DFT (PBEsol) predicts that Mg4IrPtSi2 (P-6m2) (on the lattice of Mg4IrPtAl2) has a ρph(300 K) in the ab plane of 7.091 μΩ-cm, a λe-ph of 0.184 and an electronic mean free path ℓ at 300 K of 21.37 nm.
HSE06 hybrid DFT predicts that SnO₂ (I-4, no. 82) has a calculated band gap of 4.06 eV. In the lab, SnO2 (rutile, P42/mnm) shows a band gap of 3.6 eV (direct, low temperature).
WC gives Ni2PtAg3Bi6 (R-3) (-1% biaxial strain in the (0001) plane) a density of electronic states g(E) within roughly 0.4 eV on either side of the Fermi level of 0.398 states/eV per atom.
r2SCAN meta-GGA gives Ag₂KCsTe₂ (P-3m1, no. 164) a C13 of 11.38 GPa, a C33 of 26.83 GPa, a C44 of 12.18 GPa, a VRH Poisson's ratio of 0.254, a polycrystalline longitudinal sound velocity of 2.988 km/s and a polycrystalline transverse sound velocity of 1.716 km/s.
PET-OMat-S (machine-learned potential) predicts that HgPtTaLi (F-43m, no. 216) has a G_VRH of 44.51 GPa, a Young's modulus (Voigt–Reuss–Hill average) of 121.8 GPa, a C11 of 175.5 GPa, a C12 of 142.8 GPa, a C44 of 84.67 GPa and a VRH Poisson's ratio of 0.368.
r2SCAN meta-GGA gives TiAl3-type Pt₃Ta a volume of 15.6 A^3/atom. As measured, Pt3Ta (Pmmn) has a volume of 15.39 Å³/atom (diffraction).
DFT (PBEsol) gives KB₂BiO₆ (R-3, no. 148) an incompressibility of 51 GPa.
EAM (force field) predicts that MoWAu8 (Cmmm) has a G_VRH of 28.65 GPa, a Young's modulus (Voigt–Reuss–Hill average) of 81.04 GPa, a VRH Poisson's ratio of 0.414, a polycrystalline longitudinal sound velocity of 3.302 km/s, a polycrystalline transverse sound velocity of 1.264 km/s and a Debye temperature (elastic) of 165.4 K.
DFT (PBEsol) gives IrCr₂ (Fd-3m, no. 227) a lowest zone-center optical phonon frequency (negative if imaginary) of 135.3 cm⁻¹.
HISS predicts that ZrV₂N (Cmmm, no. 65) has a volume of 13.0 A^3/atom.
r2SCAN meta-GGA gives Zr₄CN (Cmmm, no. 65) (biaxial ε∥ = -2%, (010) plane) a unit cell dimension a of 7.547 angstrom, a lattice parameter b of 7.823 angstrom, a lattice parameter c of 3.289 angstrom, a mass density of 6.686 g cm⁻³, a mean NN distance of 2.260 angstrom and a min. Zr–1NN distance of 2.239 angstrom.
DFT (PBEsol) predicts that GaAl2N2Sb (I-4m2) (on the lattice of GaAl2N2As) has a density of electronic states g(E) within roughly 0.2 eV on either side of the Fermi level of 0.261 states/eV per atom, a direction-averaged Drude plasma frequency of 4.581 eV, a Drude ħω_p (ab-plane component) of 5.495 eV, an ωp ∥ c of 1.603 eV, an orientationally averaged ρλ figure of merit of 17.12 10⁻¹⁶ Ω m² and a product of resistivity and electron mean free path in the ab plane of 12.26 10⁻¹⁶ Ω m².
PBEsol+DMFT gives TiCu2Ir (Fm-3m) a maximum long-time d-shell magnetic moment in the paramagnetic phase of 0.302 μ_B, a largest instantaneous d-shell moment m_inst of 1.630 μ_B and a quasi-particle mass in units of the bare band mass of 1.127.
PET-OMat-S (machine-learned potential) predicts that Zn₂CoY₃ (P4/mmm, no. 123) has a formation enthalpy of -0.30 eV atom⁻¹.
DFT-LDA gives In₂ScN₃ (Cmc2₁, no. 36) a calculated band gap of 0.84 eV.
r2SCAN+rVV10 gives Zr₂Zn₃Cs₂S₈ (P-1, no. 2) (remark: doubtful) a me* of 1.41 m_e.
N12 predicts that BaAl (Imma) has a calculated band gap of 0.00 eV.
AM05 gives tetragonal YOF a calculated band gap of 5.18 eV. As measured, YOF (R-3m) has a band gap of 7.2 eV (powder).
DFT-LDA predicts that Al3InSi2S2 (C2) has a volume of 22.1 A^3/atom.
r2SCAN meta-GGA gives Mg₃P₂ (P-3m1, no. 164) a Debye temperature (elastic) of 449.3 K.
BLYP predicts that alpha-Ga₂O₃ (biaxial ε∥ = -3.6%, (10-10) plane) has an E_strain of 26.56 meV per atom and an average in-plane stress (σxx + σyy)/2 (tensile > 0) of -11.60 GPa.
DFT (PBEsol) gives CdRbClBr₂ (P2₁/m, no. 11) (biaxial ε∥ = +0.75%, (001) plane) a lowest zone-center optical phonon frequency (negative if imaginary) of 35.90 cm⁻¹, an average electronic part of the relative permittivity of 3.330 and a static refractive index n(0) averaged over directions of 1.825.
r2SCAN meta-GGA predicts that V₃Zr₃C₅N (P4/mmm, no. 123) has a density of electronic states g(E) within roughly 0.4 eV on either side of the Fermi level of 0.430 states/eV per atom and a maximum local spin moment of 1.388 μ_B.
PET-OMat-S (machine-learned potential) gives BeSiP2 (I-42d) a volume of 16.9 A^3/atom.
DFT-LDA gives Sc₃As₂S (P-3m1, no. 164) (remark: without LO-TO splitting) a highest-frequency Γ mode without LO–TO splitting of 319 cm⁻¹.
MS0 predicts that Li₅PTe (P4/mmm, no. 123) has a calculated direct gap Eg,dir of 2.370 eV.
WC predicts that Pb2Si (P3m1) has a volume of 33.0 A^3/atom.
DFT-LDA gives BaY2Si6 (R-3m) a volume of 19.9 A^3/atom.
DFT (PBEsol) predicts that CrPbF₆ (R-3m, no. 166) has a lowest zone-center optical phonon frequency (negative if imaginary) of -41.92 cm⁻¹.
r2SCAN meta-GGA gives CuAg₂Pt₃ (P-3m1, no. 164) (uniaxially strained by +2% along [11-20]) a lowest zone-center optical phonon frequency (negative if imaginary) of 32.18 cm⁻¹.
optPBE-vdW predicts that TiSiO₄ (P6₃mc, no. 186) has a volume of 21.0 A^3/atom.
PBEsol+U predicts that AuGdF₆ (R-3, no. 148) has a maximum local spin moment of 6.841 μ_B.